Computed values

MACE-MPA-0 (machine-learned potential) gives LaY3Si6N8O6 (Cm) a bulk elastic modulus of 165 GPa.
DFT-PBEsol gives PdNi3Si4 (Pm) a bulk elastic modulus of 181 GPa.
Experiment gives Ti (hcp, P63/mmc) a bulk modulus of 106 GPa. DFT-PBE predicts that Ti (Fm-3m) has a bulk elastic modulus of 107 GPa.
In experiments on Ag (Fm-3m), the bulk modulus is 103 GPa (fcc, isothermal). DFT (LDA) predicts that fcc metallic silver has a bulk elastic modulus of 136 GPa.
SevenNet-0 (machine-learned potential) gives NbMoCo6 (P-6m2) a bulk elastic modulus of 235 GPa.
PET-OMat-S (machine-learned potential) predicts that Fe6CoNi (Amm2) has a bulk elastic modulus of 163 GPa.
SevenNet-l3i5 (machine-learned potential) gives RuCo2NiSi8 (P2/m) a bulk elastic modulus of 162 GPa.
DFT-PBE predicts that In3PAs2 (P3m1) has a bulk elastic modulus of 52 GPa.
MACE-MPA-0 (machine-learned potential) predicts that Ru4GeSi3 (R3) has a bulk elastic modulus of 171 GPa.
vdW-DF-cx+U gives omeiite (OsAs2) (Pnnm) a bulk elastic modulus of 180 GPa.
MACE-MPA-0 (machine-learned potential) predicts that Na2NbOsO6 (R-3) has a bulk elastic modulus of 136 GPa.
DFT-r2SCAN gives Cd5S3Se2 (I-4m2) a bulk elastic modulus of 57 GPa.
MACE-MPA-0 (machine-learned potential) predicts that Au2CuInSn4 (P2/m) has a bulk elastic modulus of 55 GPa.
DFT (LDA) gives PdAg3 (P-6m2) a bulk elastic modulus of 158 GPa.
In the lab, Si (diamond, Fd-3m) shows a bulk modulus of 97.7 GPa (0 K). GFN1-xTB (tight binding) predicts that lonsdaleite elemental silicon has a bulk elastic modulus of 83 GPa.
In the lab, Ir (Fm-3m) shows a bulk modulus of 357 GPa. rSCAN gives fcc iridium (Fm-3m) a bulk elastic modulus of 376 GPa.
In the lab, NbAs (I41md) shows a bulk modulus of 179.6 GPa (tetragonal, powder, 300 K, high-pressure XRD). MACE-MPA-0 (machine-learned potential) predicts that niobium monoarsenide (I4_1md) has a bulk elastic modulus of 177 GPa.
Experiment gives InTe (Fm-3m) a bulk modulus of 69.7 GPa (6-coordinate). PBE+D3 predicts that indium(II) telluride (Fm-3m) has a bulk elastic modulus of 45 GPa.
PET-OMAD-S (machine-learned potential) gives CuIr (P-6m2) a bulk elastic modulus of 250 GPa.
DFT-PBE gives PtIn2 (Fm-3m) a bulk elastic modulus of 91 GPa.
PET-OMat-S (machine-learned potential) gives HfSiC2 (P3m1) a bulk elastic modulus of 161 GPa.
PET-OMAD-S (machine-learned potential) predicts that Cd4SSeTe2 (Pm) has a bulk elastic modulus of 46 GPa.
MACE-MPA-0 (machine-learned potential) predicts that In3Cu5O4 (C2/m) has a bulk elastic modulus of 58 GPa.
When unstrained TiN (rock salt (B1), Fm-3m) is measured, the bulk modulus is 288 GPa. DFT-r2SCAN predicts that titanium(III) nitride (Fm-3m) (lattice parameters set to ScN values) has a bulk elastic modulus of 122 GPa.